Simulation summary

| Compound | Space group | Case | observed | Theory | Remark | Result |
|---|---|---|---|---|---|---|
| Ag3Pd | Pm-3m, No. 221 | - | - | LDA | - | average Fermi velocity 8.886 10⁵ m/s |
| Ir3Ti2Sr | P4/mmm, No. 123 | - | - | LAK | doubtful: it includes the strain energy of another functional's geometry | E_form -0.77 eV/atom |
| SnAlMg4 | P4/mmm, No. 123 | - | - | PET-OMAD-S (machine-learned potential) | - | E_form -0.02 eV/atom |
| Pt3PdCo4 | I4/mmm, No. 139 | - | - | r²SCAN | - | net spin moment 1.23 μ_B/atom |
| Pb2Zn3CdO8 | R-3m, No. 166 | - | - | r²SCAN | without LO-TO splitting | highest optical phonon frequency at Γ 604 cm^-1 |
| AlMgY | Imma, No. 74 | - | - | r²SCAN | - | electron-phonon coupling constant λ 0.342; electron MFP at 300 K 6.375 nm |
| RbFr2H3 | I4/mmm, No. 139 | (100) biaxial strain, ε∥ = -3%, ε⊥ = 0 | - | r²SCAN | - | frequency of the lowest Γ-point optical mode (negative values denote imaginary frequencies) 21.61 cm^-1; ε∞ (isotropic average) 3.139; static refractive index n(0) averaged over directions 1.772 |
| InTiSc2O | P4/mmm, No. 123 | constrained to the Sc2TiAlO lattice | - | HSE06 | - | DOS near EF (about ±0.2 eV) 0.452 states/eV per atom; degree of spin polarisation around EF 2.73 %; max. atomic spin moment ms 0.808 μB |
| GaZnY | P6_3mc, No. 186 | P = 12 GPa | - | MS-B86bl | - | DOS near EF (about ±0.2 eV) 0.166 states/eV per atom |
| perovskite ZnKF3 | - | - | highest zone-centre phonon = 408.1 cm⁻¹ (single crystal, infrared reflectivity at room temperature) | GGA-PBEsol | without LO-TO splitting | highest optical phonon frequency at Γ 421 cm^-1 |
| HfCdN2 | R-3m, No. 166 | - | - | r²SCAN | - | mean atomic volume 12.7 Å^3/atom |
| ZrMoN2 | P-6 | - | - | PET-OMAD-S (machine-learned potential) | - | mean atomic volume 11.5 Å^3/atom |
| W5Ta | Cmmm, No. 65 | -3.6% [001] uniaxial strain | - | SevenNet-l3i5 (machine-learned potential) | - | mean atomic volume 16.2 Å^3/atom |
| Sn2Cs2Br2Cl3I | Amm2, No. 38 | - | - | SevenNet-l3i5 (machine-learned potential) | - | highest zone-center phonon frequency of the computed cell 228.9 cm^-1 |
| Sn2SiGe5 | Cm | +3% biaxial strain in the (001) plane | - | LDA | - | mean atomic volume 25.8 Å^3/atom |
| KZnAs | P4/nmm | - | - | GGA-PBEsol | - | E_form -0.43 eV/atom |
| InMg5 | R32, No. 155 | - | - | HISS | - | computed energy band gap 0.00 eV |
| In3Sc2YTe6 | C2/m, No. 12 | - | - | B1WC | doubtful | computed minimum vertical band gap 0.749 eV |
| Cu3W | P6_3/mmc, No. 194 | - | - | r²SCAN | - | DOS near EF (about ±0.2 eV) 0.623 states/eV per atom |
| Zn3Cd3SeTe5 | P3m1, No. 156 | P = 1.5 GPa | - | HSE06 | - | frequency of the lowest Γ-point optical mode (negative values denote imaginary frequencies) 20.23 cm^-1 |
| TaZrLa2Ge2 | Immm, No. 71 | constrained to the La2HfZrGe2 lattice | - | r²SCAN | - | average nearest-neighbour interatomic distance 2.967 Å; average of the 8 shortest interatomic distances from the Ta site 2.942 Å |
| In3Ga2P2Sb3 | C2 | -1.6% biaxial strain in the (010) plane | - | MACE-MPA-0 (machine-learned potential) | without LO-TO splitting | highest optical phonon frequency at Γ 327 cm^-1 |
| ZnHg3STe3 | R3m, No. 160 | - | - | MACE-MPA-0 (machine-learned potential) | - | c44 13.26 GPa; Poisson's ratio from the Hill-averaged bulk and shear moduli 0.326; longitudinal wave speed cL in a polycrystal 2.936 km/s; vt (polycrystal) 1.492 km/s; Debye temperature from elastic constants 155.6 K |
| Zn5S2Se2Te | R3m, No. 160 | - | - | r²SCAN | - | lattice parameter along the a axis 3.992 Å; length of lattice vector c 49.00 Å; ρ 4.983 g cm⁻³; average nearest-neighbour interatomic distance 2.403 Å; min. Zn–1NN distance 2.317 Å; d_max from Zn to its first coordination shell 2.634 Å |